crystal & space group & system & method & remark & result & experiment \\
\hline
Sc$_2$O$_3$ (scandium oxide) & R$\bar{3}$c & neutral Sc$_{\mathrm{i}}$, 40-atom cell & r²SCAN+rVV10 & - & calculated widest gap near the Fermi level 3.950 eV; calculated gap between filled and empty levels 0.000 eV & undoped Sc2O3 (Ia-3): band gap = 6.0 eV (approximate) \\
hcp Li & - & W$_{\mathrm{Li}}$, 1 in 48 & TPSS & - & density of states within about 0.4 eV of the Fermi level 0.509 states/eV per atom & - \\
MoGe$_2$ (molybdenum germanide) & Pnma & (001) surface plane, 4.3 Å film & rev-vdW-DF2 & - & work function 4.23 eV & - \\
Sn$_2$Zn$_2$As$_3$P & C2 & - & MACE-MPA-0+D3(BJ) (machine-learned potential) & - & volume 24.5 Å³ per atom & - \\
cubic AgCs$_2$SbCl$_6$ & - & - & PBE+D3 & - & calculated band gap 1.35 eV & - \\
Co$_3$FeNi$_2$P$_4$ (cobalt iron nickel phosphide) & Pm & - & DFT-PBEsol & - & density of states within about 0.4 eV of the Fermi level 0.408 states/eV per atom; spin polarisation near the Fermi level -23.88 %; largest spin moment on one atom 0.764 μB & - \\
Zr-Au compound Zr$_2$Au & I4/mmm & (101) surface plane, 9.4 Å film & DFT-PBEsol & - & mean distance to the nearest neighbour 2.932 Å; distance between the film's outermost nuclei 8.020 Å; shortest distance between two atoms 2.918 Å & - \\
Sn$_3$GeSi$_4$C$_8$ & R3m & - & DFT-PBEsol & - & mean electron effective mass 0.32 electron masses & - \\
Na$_2$ZnS$_2$ (sodium zinc sulfide) & Ibam & neutral V$_{\mathrm{Zn}}$, 30-atom cell, from the pure elements & DFT-PBE & - & formation energy 3.56 eV & - \\
GaAl$_2$As$_3$ (gallium aluminum arsenide) & Imm2 & (010) surface plane, 12.1 Å film & HSE06@PBE & - & electron affinity 3.93 eV & - \\
EuCo$_2$As$_2$ (europium cobalt arsenide) & I4/mmm & - & DFT-PBEsol & - & lattice constant a 3.958 Å; lattice constant c 10.21 Å; density 8.713 g/cm³; mean distance to the nearest neighbour 2.467 Å; shortest distance between two atoms 2.304 Å & a = 3.948, c = 11.232 Å (ThCr2Si2-type tetragonal, 300 K, diffraction) \\
Hg5SeTe4 & Cm & (010) surface, 4.6 Å film & DFT-PBEsol & - & electron affinity 3.83 eV & - \\
Sn$_2$S$_3$Se & Pm & two-dimensional (2D) nanosheet, 2 layers & SCAN & doubtful & ionization potential 6.73 eV & - \\
ZrTiO4 & I41/a & neutral Zr vacancy, 24-atom cell & DFT-PBEsol & - & calculated widest gap near the Fermi level 2.556 eV; calculated gap between filled and empty levels 0.000 eV & undoped ZrTiO4 (alloy, Pbcn): band gap = 3.65 eV (diffuse reflectance at room temperature) \\
Hf-Zr-Mo compound HfZrMo$_4$ & F$\bar{4}$3m & Ta$_{\mathrm{Zr}}$, 1 in 4 & PET-OMAD-S (machine-learned potential) & - & substitution energy 0.47 eV & - \\
Ni2Cu3 & C2/m & (001) surface, 3.9 Å film & DFT-r2SCAN & - & density of states within about 0.2 eV of the Fermi level 1.723 states/eV per atom & - \\
Pb$_2$SnSiO$_8$ & P2 & - & SevenNet-l3i5 (machine-learned potential) & - & bulk modulus 147 GPa & - \\
ScAlO3 & R3c & (11-20) surface, 10.2 Å film & rigid-ion Morse (force field) & - & surface energy 2.13 J/m² & - \\
Al$_2$Ga$_2$AsSb$_3$ & R3m & Cd$_{\mathrm{Al}}$ (site 1 of 2), 1 in 8 & DFT (LDA) & - & density of states within about 0.4 eV of the Fermi level 0.123 states/eV per atom & - \\
Hf-Ti compound HfTi$_3$ & P4/mmm & (110) surface plane, 10.6 Å film & DFT-PBEsol & - & work function 4.07 eV & - \\
CdO (cadmium oxide) & - & (110) slab, about 9 Å thick, with Mg for the outermost Cd & HSE06@PBE & - & calculated band gap 2.14 eV & - \\
Li$_6$MnCl$_8$ (lithium manganese chloride) & Fm$\bar{3}$m & - & DFT-PBE & - & shear modulus (Hill average) 16.19 GPa; Young's modulus (Hill average) 40.56 GPa; elastic constant C11 42.94 GPa; elastic constant C12 19.53 GPa; elastic constant C44 20.12 GPa; highest zone-centre vibration of the computed cell 380.4 cm⁻¹ & - \\
Si2CN4 & Aea2 & (100) surface, 13.8 Å film & DFT-r2SCAN & - & ionization potential 6.84 eV & - \\
IrNiSi2 & Pmn21 & (100) surface, 5.2 Å film & DFT-PBE & - & work function 4.80 eV & - \\